Simulation summary

Crystal	Symmetry	Case	Functional	Remark	Calculated energy band gap [eV]	expt.
YGa2Ge2	I4/mmm	-	DFT (r2SCAN)	-	0.00	-
wurtzite GaAs	No. 186	(11-20)-plane biaxial strain: -0.5%	DFT (LDA)	-	0.50	GaAs (phase not stated): band gap = 1.43 eV (low-temperature grown)
rutile SnO2	P42/mnm	-3% uniaxial strain along [001]	hybrid DFT (HSE06)	-	3.13	unstrained SnO2 (tetragonal, P42/mnm): band gap = 3.6 eV
BeCdZn2S4	No. 121	-	DFT (r2SCAN)	-	2.87	-
HgInPTe	No. 160	lattice parameters set to HgInPSe values	QSGW	-	0.81	-
NaAlSi	No. 194	-	vdW-DF	-	0.51	NaAlSi (P4/nmm): band gap = 0 eV (a metal, no gap)
SrCaZnS3	No. 15	-	hybrid DFT (HSE06)	-	3.19	-
CsInCl2	No. 15	-	DFT (r2SCAN)	-	2.80	-
SrRhSn	No. 129	+3% strain along the [110] axis, no transverse cell relaxation	DFT (PBEsol)	-	0.00	-
spinel CdIn2O4	Fd-3m	+0.5% uniaxial strain along [001]	PBE0	-	3.23	-
HfTiGe	No. 46	-	hybrid DFT (HSE06)	-	0.00	-
WMoCSi	No. 25	-	hybrid DFT (HSE06)	-	0.00	-
chalcopyrite CuGaSe2	I-42d	-	HSEsol	-	1.40	band gap = 1.68 eV (chalcopyrite)
NaNb3O8	No. 15	-	DFT (PBEsol)	-	2.92	-
CoPd2Ni	No. 123	-	MS0	doubtful: the cell isn't fully relaxed	0.00	-
wurtzite ZnS	-	(10-10)-plane biaxial strain: +2%	LAK	-	3.01	unstrained ZnS (2H, P63mc): band gap = 3.91 eV (2 K, gap at Gamma)
CaRhSi3	No. 107	-	DFT (r2SCAN)	-	0.00	-
Ca4LaB3O10	No. 8	at 2.5 GPa	r²SCAN+D3(BJ)-ATM+SOC	-	5.08	-
MoC	No. 63	-	HSE12	-	0.00	MoC (phase not stated): band gap = 0 eV (a metal, no gap)
Ba2LuVO6	No. 225	lattice parameters set to Ba2ScVO6 values	hybrid DFT (HSE06)	-	3.02	-
B5N3PAs	No. 44	-	hybrid DFT (HSE06)	-	1.20	-
ScY3Ga2N6	P3m1	on the lattice of ScIn3Ga2N6	DD-RSH-CAM	-	2.92	-
MoN2F4	No. 2	at 4 GPa	hybrid DFT (HSE06)	-	1.99	-
Mg2SSe	I-42d	-1% biaxial strain in the (001) plane	PBE0	-	4.70	-
BaTeSe2	P4mm	-1% biaxial strain in the (001) plane	HSE03	-	0.00	-
BaC2	C2/c	-	optB88-vdW	-	1.90	-
TeBr3	No. 8	at 2 GPa	r²SCAN+D3(BJ)	-	2.34	-
Sr3Bi2Se4Te2	No. 166	lattice parameters set to Sr3Bi2S4Te2 values	HSE06+D3(BJ)	-	1.06	-
V2NbFe	No. 225	-	DFT (r2SCAN)	-	0.00	-
RhPdZnAl	P4mm	-	DFT (PBEsol)	-	0.00	-
BeGeAs2	No. 122	-	HISS	-	1.60	-
α-Ge3N4	-	+1.2% axial strain in the [11-20] direction	DFT (PBEsol)	-	2.09	-